First-principles data

LiNbO3-type zinc metastannate by DD-r²SCANH with spin-orbit coupling => difference between the lowest direct and fundamental band gaps (E_dir − Eg) in DD-r2SCANH 0.00 eV
Sb2O(SO4)2 (P41212) by r²SCAN+rVV10 => elastic shear modulus 19 GPa, Young's modulus of elasticity 47 GPa
Na2GeSe3 (P21/c) by r2SCAN => elastic shear modulus 10 GPa, Young's modulus of elasticity 25 GPa
HfNiAl (P-62m, hexagonal) by r²SCAN+rVV10, for its lowest face => surface energy γ 2.33 J m⁻², work function Φ 4.40 eV
Sr2FeO3 (Immm, orthorhombic) by r2SCAN => elongation of the equilibrium crystal habit 1.02, particle flatness (Wulff model) 1.11, fraction of the Wulff shape covered by the predominant {hkl} family 36 %, weighted surface energy of the Wulff shape 0.823 J m⁻², formation energy at a particle size of 5 nm -2.390 eV/atom, sphericity (Wulff construction) 0.87
Li2BaAu3 (Cmcm, orthorhombic), (010)-oriented surface by r²SCAN+rVV10 => surface formation energy 0.8 J m⁻²
Sc2Cd3Si (Pmc21, orthorhombic) by r2SCAN => average volume per atom 21 A^3/atom
BaTi2As2O (P4/mmm) by LDA => net spin moment 0.0 μ_B/atom
In7CrV8O32 (C2/m, monoclinic) by r2SCAN => average volume per atom 13 A^3/atom
LaBiOTe2 (P4/nmm, tetragonal) by optB86b-vdW => density ρ 7.07 g cm⁻³, energy above the convex hull of competing phases 75 meV atom⁻¹
Zn4Fe4Rh3TiO16 (P-1, triclinic) by r²SCAN+U => formation energy from the elements -1.7 eV/atom
W31Ga (Fm-3m, cubic), (211)-oriented surface by r2SCAN => surface formation energy 3.7 J m⁻²
NiRh2Te2 (Ibam, orthorhombic) by r2SCAN => density ρ 9.93 g cm⁻³, energy above the convex hull of competing phases 32 meV atom⁻¹, cohesive energy 4.30 eV/atom, DOS at EF 0.34 per eV per atom
Mg2MnNb2O8 (C2/c) by HSE06 => calculated smallest valence-to-conduction band separation at the same k-point 3.64 eV
L12 Fe3Ni (Pm-3m, cubic), (111)-oriented surface by r2SCAN => Ead of O using r²SCAN -1.157 eV
BaBiAs2 (C2/m) by r²SCAN+rVV10 => bulk modulus B0 36 GPa
Fe7Co2 (P-3m1, trigonal) by r²SCAN+rVV10 => average volume per atom 11 A^3/atom
Mg2BN2Br (C2/c, monoclinic) by a hybrid's calculation of manganese's light (HSE06 ΔSCF on r²SCAN+U's structure, scaled to measurement) => luminescence energy of divalent manganese 1.983 eV
PtSi15B8P8 (C2), (001) surface by r2SCAN => surface formation energy 1.4 J m⁻²
Nb7S8 (P3m1, trigonal) by r2SCAN (remark: the magnetic order is undecided) => net spin moment 0.0 μ_B/atom
AlRuO4 (P21/c, monoclinic) by HSE06 => calculated smallest valence-to-conduction band separation at the same k-point 1.84 eV
CrOF (Pmn21, orthorhombic) by r²SCAN+U+rVV10 => average volume per atom 10 A^3/atom
Ac5GeTe4 (I4/m) by r²SCAN+rVV10 => formation energy from the elements -1.7 eV/atom
BaY2Si2O7F2 (P-1, triclinic) by PBEsol ΔSCF, scaled to measurement => predicted lowest Ce³⁺ 4f → 5d excitation energy 3.65 eV
Hf3Zr5N8 (R-3m, rhombohedral) by r2SCAN => formation energy from the elements -1.9 eV/atom
Y10Sn3Te3 (P-62m, hexagonal) by r2SCAN => net spin moment 0.2 μ_B/atom
Ag2CuGeSe4 (I-42m, tetragonal), (111)-oriented surface by r²SCAN+rVV10 => surface formation energy 0.5 J m⁻²
Rh3CuAl2 (P-3m1, trigonal) by r2SCAN => bulk modulus B0 214 GPa
Th2S3-type titanium(III) oxide (Pnma, orthorhombic) by r2SCAN => density ρ 5.30 g cm⁻³, energy above the convex hull of competing phases -20 meV atom⁻¹, cohesive energy 6.74 eV/atom; vs experiment: Ti2O3 (R-3c): density 4.486 g/cm³ (298 K), cohesive energy 6.666 eV per atom
ScTi2N3 (P-3m1, trigonal) by PBEsol => bulk modulus B0 271 GPa
Ba2MgO3 (C2/c) by a learned potential, on slabs that it relaxed and DFT didn't => weighted surface energy ⟨γ⟩ from the Wulff construction (slabs optimised with an ML potential, not with DFT) 0.86 J m⁻², surface area share of the dominant form in the equilibrium morphology (slabs relaxed by ML potential, not DFT) 23 %, Wulff shape flatness (MLIP-relaxed slabs, no DFT relaxation) 1.09, equilibrium crystal shape (ECS) elongation from MLFF-relaxed slabs without DFT relaxation 1.093, Wulff shape sphericity (MLIP-relaxed slabs, no DFT relaxation) 0.92
Fe3InSn2 (P6/mmm), (0001) surface by r2SCAN => surface formation energy 1.2 J m⁻²